{"formula": "PdNi2Ge2", "sg": "Pm", "case": "(010) surface, 12.9 Å slab", "xc": "HSE06", "calculated electronic band gap [eV]": 0.00}
{"formula": "BaCo2O3", "sg": "P2/m", "xc": "HSE06", "remark": "doubtful", "calculated electronic band gap [eV]": 2.01}
{"formula": "Mg3Sc4Ru", "sg": "P4/mmm", "case": "(110) surface, 9.1 Å film", "xc": "r²SCAN", "calculated electronic band gap [eV]": 0.00}
{"formula": "Fe3Co2Pd", "sg": "P4/mmm", "case": "(110) surface, 3.8 Å slab", "xc": "r²SCAN", "calculated electronic band gap [eV]": 0.00}
{"formula": "In4Al2P3Sb3", "sg": "R3", "xc": "HSE06", "calculated electronic band gap [eV]": 0.00}
{"formula": "In2SnBr2I2", "sg": "C2/m", "xc": "HSEsol", "calculated electronic band gap [eV]": 1.94}
{"formula": "SrRuPF", "sg": "P4/nmm", "case": "(100) surface, 6.0 Å slab", "xc": "HISS", "calculated electronic band gap [eV]": 0.00}
{"formula": "Cs2PtF6", "sg": "P-3m1", "case": "(11-20) surface, 6.2 Å film", "xc": "r²SCAN", "calculated electronic band gap [eV]": 3.03}
{"formula": "Sr3MnN3", "sg": "P63/m", "xc": "HISS", "calculated electronic band gap [eV]": 0.00}
{"formula": "Ca4N2ClI", "sg": "R-3m", "case": "(11-20) surface, 9.2 Å slab", "xc": "HSE12s", "calculated electronic band gap [eV]": 1.81}
{"formula": "hcp In", "xc": "HSE06", "calculated electronic band gap [eV]": 0.00, "measured": "In (I4/mmm): band gap 0 eV (a metal, no gap)"}
{"formula": "Co5Ni", "sg": "P-62m", "case": "(10-10) surface, 14.8 Å slab", "xc": "BEEF-vdW", "calculated electronic band gap [eV]": 0.00}
{"formula": "ZrNbO4", "sg": "C2/m", "case": "(001) surface, 19.2 Å slab", "xc": "HISS", "remark": "doubtful: a missing or small moment may come from starting with too little spin, or none", "calculated electronic band gap [eV]": 0.00}
{"formula": "Li2PbGeSe4", "sg": "I-42m", "case": "(100) surface, 3.4 Å film", "xc": "HSE06", "calculated electronic band gap [eV]": 2.48}
{"formula": "MgGa2S2Se2", "sg": "P1", "xc": "DD-RSH-CAM", "calculated electronic band gap [eV]": 3.80}
{"formula": "AgCu2Al4", "sg": "Fmm2", "xc": "r2SCAN+D4", "calculated electronic band gap [eV]": 0.00}